First-principles data

[SevenNet-l3i5 (machine-learned potential)] ZrSnTe4 in P-4m2: volume = 32.5 Å³/atom
[DFT (PBE)] In3AlN4 in R3m, -0.8% biaxial strain in the (0001) plane: volume = 14.5 Å³/atom
[DFT (PBEsol)] LaNbO4 in P-4m2: volume = 12.3 Å³/atom; vs experimental value: LaNbO4 (C2/c): volume = 13.95 Å³/atom (diffraction)
[DFT (PBEsol)] ScZnAlO4 in R3m, +1% (0001) biaxial strain: volume = 10.9 Å³/atom
[DFT (PBEsol)] ordered In0.5Ga0.5As in P3m1, -0.75% (11-20) biaxial strain: volume = 25.2 Å³/atom
[SevenNet-0 (machine-learned potential)] AlN: volume = 10.6 Å³/atom; vs experimental value: volume = 10.43 Å³/atom (diffraction)
[r²SCAN+rVV10] WC-type WN: volume = 10.1 Å³/atom; vs experimental value: volume = 10.23 Å³/atom (diffraction)
[PET-MAD-S 1.6 (machine-learned potential)] Cr4GaAlC2 in P-6m2, -0.5% biaxial strain in the (0001) plane: volume = 10.8 Å³/atom
[MACE-MPA-0 (machine-learned potential)] wurtzite InSb in P63mc, -1% biaxial strain in the (11-20) plane: volume = 35.7 Å³/atom; vs experimental value: unstrained InSb (F-43m): volume = 34.12 Å³/atom (diffraction)
[DFT-LDA] ordered AlSe0.5S0.5 in P-6m2, pressurized to 4 GPa: volume = 20.4 Å³/atom
[DFT-LDA] In2Ga3As3Sb2 in R3m: volume = 26.6 Å³/atom
[DFT (PBE)] Sr2NbTiO6 in P4/mmm: volume = 12.8 Å³/atom